Calculated properties

Crystal  Space group  System  Functional  Remark  Volume [Å³ per atom]  measured
Co22CdB6  Fm-3m  -  PBE  -  10.0  -
Si₄Ge₃Sn  Pmm2, No. 25  -  LAK  -  23.5  -
GeNbCSn  Pmm2  -  MACE-MPA-0 (machine-learned potential)  doubtful: it relaxed to a cell whose proportions differ from the given one's by over 8%  19.9  -
Hf₂SnSiO₈  I-4m2, No. 119  +2% equibiaxial strain in (001)  PBEsol  -  12.3  -
HfTa5C6  P-3m1  -2.4% uniaxial strain along [0001]  PET-OMat-S (machine-learned potential)  -  11.3  -
In2PAs  P-4m2  -1.5% biaxial strain in the (001) plane  PBE  -  27.6  -
GeSi7  Amm2  -0.5% biaxial strain in the (100) plane  Tersoff (force field)  -  20.2  -
MgCu₂S₂Se  P3m1, No. 156  at a pressure of 2 GPa  CHGNet 0.3.0 (machine-learned potential)  -  19.8  -
tantalum monophosphide  P-6m2, No. 187  -  WC  -  15.6  -
Pb₂Ti₂P₃F₃  Pmmm, No. 47  -3% equibiaxial strain in (001)  SevenNet-0 (machine-learned potential)  -  16.9  -
Ca₃ZnS₄  Pm-3m, No. 221  -  PBEsol  -  21.0  -
Ba3P  P63/mcm  -  PBEsol  -  53.9  -
lanthanum oxide iodide  P4/nmm, No. 129  -  PBE  -  29.3  volume 26.12 Å³/atom (diffraction)
SnSi₅C₆  Cm, No. 8  -1% equibiaxial strain in (001)  GFN1-xTB (tight binding)  -  11.3  -
CsCl-type zirconium cobalt  -  -  PBE  -  16.3  volume 16.09 Å³/atom (diffraction)
SnGeF₈  C2/m, No. 12  -  PBE+D3(BJ)  -  13.3  -
Cu2Nb4O11  C2/m  -  r2SCAN+rVV10  -  13.7  -
W  Im-3m  -  CHGNet 0.3.0 (machine-learned potential)  -  16.2  volume 15.85 Å³/atom (298 K, diffraction)
La2Ag4TlCd  P4/mmm  -  PBE  -  24.2  -
Sc₂YN₃  C2/m, No. 12  -  LAK  -  12.8  -
Hf₂ZrTiN₄  Cm, No. 8  -1.5% equibiaxial strain in (010)  PBEsol  -  10.8  -
Zr₃Ti₃C₂N₄  Cm, No. 8  +1% axial strain in the [010] direction  PBEsol  -  10.9  -
EuIr₃Pb₆  Cmcm, No. 63  -  PBE+U  -  26.1  -
TaNbAl4  P2  -  PET-MAD-S 1.6 (machine-learned potential)  -  16.5  -